[SevenNet-0 (machine-learned potential)] In2Al2P3As (R3m): average volume per atom = 24 Å³ per atom
[PBEsol] CuSnF6 (P-1): average volume per atom = 14 Å³ per atom [measured: volume 13.44 Å³/atom (diffraction)]
[EAM (force field)] CoAgCuAl (I-4m2), -2% biaxial strain in the (001) plane: average volume per atom = 14 Å³ per atom
[MACE-MPA-0 (machine-learned potential)] MnFe2Co (Pmmm), -1.5% uniaxial strain along [100]: average volume per atom = 12 Å³ per atom